First-principles data

formula & space group & case & theory & result & measured \\
\hline
InGaAs2 & P3m1 & m/n superlattice, m = 3, n = 3 & DFT (r2SCAN) & density 5.420 g/cm³; mean distance to the nearest neighbour 2.523 Å; lattice constant a 4.150 Å; lattice constant c 20.61 Å; mean distance from In to its 4 nearest neighbours 2.602 Å; mean distance from Ga to its 4 nearest neighbours 2.507 Å & - \\
lanthanum lutetium oxide (LaLuO3) & P2/m & m/n superlattice, m = 1, n = 1 & hybrid DFT (HSE06) & theoretical band gap 4.9 eV & LaLuO3 (Pnma): optical gap 5.6 eV (at an unstated temperature, on a single crystal) \\